| Compound | Symmetry | Functional | Volume [Å³/atom] | measured |
|---|---|---|---|---|
| RbKSrCl4 | #107 | r2SCAN+rVV10 | 35.8 | - |
| V5RhGe2 | P-4m2 | r2SCAN | 13.2 | - |
| RbLaTeCl2 | #63 | r2SCAN+rVV10 | 36.1 | - |
| NiMn2Cl6 | #12 | r2SCAN+U+rVV10 | 21.9 | - |
| Ba2PdPtCu6 | #166 | r2SCAN | 20.1 | - |
| KHgF | #129 | r2SCAN+rVV10 | 23.0 | - |
| Cs2Au2ThSe4 | #12 | r2SCAN+rVV10 | 30.5 | - |
| Ba2Mg6Au3 | #189 | r2SCAN | 26.6 | - |
| Na3Np2VSe6 | C2/m | r2SCAN | 25.0 | - |
| SrPmAl3O7 | Cmm2 | r2SCAN | 13.2 | - |
| Tb4Mg3Co2 | P2/m | r2SCAN | 24.1 | - |
| Li3PaU2Se6 | C2/m | r2SCAN | 23.9 | - |
| CrNbF6 | P-1 | r2SCAN+U | 14.4 | CrNbF6 (I4/mmm): volume 16.22 Å³/atom (293 K, diffraction) |
| GdPo | P-6m2 | r2SCAN+rVV10 | 32.2 | - |
| BaLaAgTeSe2 | #63 | r2SCAN+rVV10 | 31.4 | - |
| Pb2Cl3F | #12 | r2SCAN+rVV10 | 26.8 | - |